Computed values

CdHgSe2 [P3m1], (11-20) surface, 4.4 Å film
functional: DFT-PBE
ionization potential: 5.68 eV

ordered Sb₂S₁.₅Se₀.₅Te, isolated sheet
functional: HSEsol
remark: doubtful
ionization potential: 5.58 eV

ordered In₀.₅Ga₀.₅Se [No. 8], isolated sheet, 4 layers
functional: DFT (LDA)
remark: doubtful
ionization potential: 5.29 eV

1T-SnSSe, isolated sheet, 3 layers
functional: DFT (LDA)
remark: doubtful
ionization potential: 6.51 eV

AlSe [No. 12], isolated sheet, 1 layer
functional: DFT (LDA)
ionization potential: 5.28 eV

GaAlO3 [R-3], (0001) surface, 8.9 Å film
functional: DFT-PBEsol
ionization potential: 6.54 eV

PbFCl [No. 194], (112̄0) surface, 8.5 Å film
functional: DFT-PBE
ionization potential: 6.84 eV

β-Sn₃N₄, (0001) surface, 3.4 Å film
functional: rev-vdW-DF2
ionization potential: 6.33 eV
experiment: Sn3N4 (Fd-3m): ionisation energy = 5.9 eV (film)

ordered Si₀.₅Ge₀.₂₅Sn₀.₂₅ [No. 156], (112̄0) surface, 4.1 Å film, hydrogen-capped
functional: DFT-PBE
ionization potential: 5.46 eV

3R-MoSe₂, isolated sheet, 2 layers
functional: DFT (LDA)
remark: doubtful
ionization potential: 5.14 eV

BeCd4Se2Te3 [Cm], (010) surface, 6.5 Å film
functional: LAK
ionization potential: 5.72 eV

PtSnS₄ [No. 12], isolated sheet, 1 layer
functional: HSE06@PBE
ionization potential: 6.69 eV

LiSbSe₂ [No. 11], (010) surface, 8.6 Å film
functional: HSE06@PBE
ionization potential: 5.39 eV

InCuO₂ [No. 160], (112̄0) surface, 3.5 Å film
functional: DFT-PBEsol
ionization potential: 5.27 eV

Ga₃PAs₂ [No. 44], (010) surface, 11.8 Å film
functional: HSE06@PBE
ionization potential: 5.37 eV

Li2O [Fm-3m], (110) surface, 11.5 Å film
functional: DFT-PBE
ionization potential: 4.87 eV